Sr3CoC3N3 (P63/m), (0001) surface, 10.7 Å film; HSE06; calculated band gap 0.67 eV
PbGeSi16C2 (Cm); HSE06; calculated band gap 0.00 eV
IrRhZnSi (#216), (110) surface plane, 10.4 Å thin film; PBEsol; calculated band gap 0.00 eV
RhIn2 (Fm-3m), (111) surface, 10.9 Å film; HSE06; calculated band gap 0.00 eV
PtPd$_3$Ag$_2$ (#11); vdW-DF-C09; calculated band gap 0.00 eV
Ti$_4$Ru$_5$Sn (#123), (110) surface plane, 8.7 Å thin film; HSE06; calculated band gap 0.00 eV
Ta$_3$W, (110) film, ~9 Å thick; HSE06; calculated band gap 0.00 eV
LuCuIn (#189), (10-10) surface plane, 18.9 Å thin film; HSE06; calculated band gap 0.00 eV
ceria (CeO$_2$) (#225); TASK; calculated band gap 2.49 eV; vs experimental value: band gap 3.2 eV (approximate value)
WNiIrCo (Ama2); r2SCAN; calculated band gap 0.00 eV
Tl$_2$ZrF$_6$ (#164), (10-10) surface plane, 10.5 Å thin film; HSE06; calculated band gap 6.47 eV
ZrSn$_4$S$_2$Se$_8$ (#8); r2SCAN+D3(BJ)+SOC; calculated band gap 0.34 eV
Ag8Al3Ga3 (Pm); HSE06; calculated band gap 0.00 eV
Y2Cr3FeCo2C2 (Fmmm); PBEsol+DMFT (remark: not the ground state); calculated band gap 0.00 eV
RbSb$_2$ (#12), (110) surface plane, 4.0 Å thin film; HISS (remark: doubtful: the k-mesh, or the interpolation on it, may be too coarse); calculated band gap 0.18 eV
MgSnAt$_4$ (#12), sheet, 1-layer; HSE06+D3; calculated band gap 2.35 eV
PdAuCuSn$_2$ (#156); N12; calculated band gap 0.00 eV
RbSc$_5$Te$_2$Se$_6$ (#8); HSE06; calculated band gap 1.43 eV
Cu$_{10}$Hg$_4$AlGa (#65); r2SCAN+D3(BJ)+SOC; calculated band gap 0.00 eV
In$_4$GaP$_4$As (#44); HSE06; calculated band gap 1.22 eV
Cd$_3$ZnS$_3$Te (#6); PBEsol; calculated band gap 0.75 eV
zircon LuVO$_4$, (100) surface plane, 3.5 Å thin film; HISS+SOC; calculated band gap 5.72 eV; vs experimental value: bulk LuVO4 (I41/amd): band gap 3.79 eV (normal-incidence reflectance maximum)
CaSc$_4$Ni$_5$ (#123), (110) surface plane, 9.0 Å thin film; r2SCAN+rVV10; calculated band gap 0.00 eV
Co2Pd3 (R-3m), (10-11) surface, 9.2 Å film; PBEsol; calculated band gap 0.00 eV